Q: What does N12 give for CuInSe2 (P3m1) (remark: without LO-TO splitting)?
A: The highest zone-center phonon frequency is 227 cm-1.
As measured, CuInSe2 (I-42d) has a highest zone-centre phonon of 212 cm⁻¹ (unpolarised far-infrared reflectivity).

Q: What does PET-MAD-S 1.6+D3(BJ) (machine-learned potential) give for TiAg2NaF7 (No. 8) (remark: doubtful: the cell and its end members may not have kept one structure)?
A: The energy of mixing from Ag3TiF7 and Na3TiF7 in the R3m structure is 0.733 meV/atom.

Task: estimate the DFT (PBEsol) result for AuAgBa2Sb2 (No. 7).
Answer: formation energy -0.82 eV/atom

Task: estimate the mBEEF result for ZnMn3N antiperovskite.
Answer: density of states within about 0.4 eV of the Fermi level 0.381 states/eV per atom, spin polarisation near the Fermi level -57.59 % and largest spin moment on one atom 3.477 μB
In experiments on it, the ordered moment is 1 μB (cubic, for Mn, 4.2 K, Mn II site).

Q: What does DFT (PBEsol) give for AuRb2Br (No. 160) (using the Rb2AuI cell parameters)?
A: The computed smallest direct gap is 3.044 eV.

Task: estimate the DFT (PBEsol) result for CGe3Si (No. 44).
Answer: volume 17.5 Å³/atom

Q: What does r2SCAN meta-GGA give for NiNdSi3 (No. 107)?
A: The volume is 16.3 Å³/atom.

Q: What does DFT (PBEsol) give for SrLa2Cu (P4mm)?
A: The formation energy is 0.03 eV/atom.